{"compound": "AgNiO2", "space_group": "Cm", "method": "r²SCAN", "bulk modulus [GPa]": 116}
{"compound": "(021)-oriented Hf3SnO8 surface", "space_group": "P2", "method": "r²SCAN", "surface energy [J/m²]": 1.61}
{"compound": "Zn15PdTe15", "space_group": "Pmn2_1", "method": "r²SCAN", "computed band gap [eV]": 1.04}
{"compound": "MgNiZrTi3O10", "space_group": "P-1", "method": "HSE06", "computed band gap [eV]": 3.96}
{"compound": "W9Tc11Zn3Si37", "space_group": "P4", "method": "r²SCAN", "volume [Å³ per atom]": 13.1}
{"compound": "RbNaTlGaF6", "space_group": "F-43m", "method": "r²SCAN", "hole self-trapping energy [eV]": 1.18, "depth of the self-trapped hole's level [eV]": 2.81}
{"compound": "Pb4La2O7", "space_group": "C2/m", "measured": "Pb4La2O7 (P-1): volume = 19.57 Å³/atom (293 K, diffraction)", "method": "r²SCAN", "volume [Å³ per atom]": 20.5}
{"compound": "MnTa2F12", "space_group": "R-3", "method": "r2SCAN+U+rVV10", "shear modulus [GPa]": 14, "Young's modulus [GPa]": 35}
{"compound": "V2O5", "space_group": "P4/n", "method": "r2SCAN+D4", "magnetic moment [μB per atom]": 0.00}
{"compound": "Cd3Sn2TeI6Br2", "space_group": "P-3m1", "system": "hydrogen at an interstitial site (H_{i})", "method": "the study of a defect (r2SCAN+rVV10, against HSE06's band edges)", "defect's formation energy in mid-gap, under the growth that favours it [eV]": 1.50}
{"compound": "Ca5Pt2ICl", "space_group": "I4/mcm", "method": "r²SCAN", "computed band gap [eV]": 0.00}
{"compound": "Ca2Ta3N6", "space_group": "P-31m", "method": "r²SCAN", "volume [Å³ per atom]": 13.3}
{"compound": "Na7O2(PO4)", "space_group": "Cc", "system": "element: Na, temperature: 600, vacancies: 2", "method": "PET-OMAD corrected by PBEsol, by classical dynamics", "activation energy of Na's diffusion with 2% of its sites empty, in dynamics under a potential corrected by DFT [eV]": 0.29}
{"compound": "alpha-Na2MoO4", "system": "neutral vacancy on the oxygen sublattice (VO)", "method": "r2SCANh", "change of the net moment by a vacancy [μB]": 0.00}
{"compound": "(AsH3)(As4S4)", "space_group": "P1", "method": "r2SCAN+rVV10", "volume [Å³ per atom]": 24.1}
{"compound": "Ca2SnS4", "space_group": "Pnma", "measured": "density = 2.9256 g/cm³ (orthorhombic, calculated from X-ray cell)", "method": "r²SCAN", "density [g/cm³]": 2.90, "energy above competing phases [meV/atom]": 1, "cohesive energy [eV/atom]": 4.35}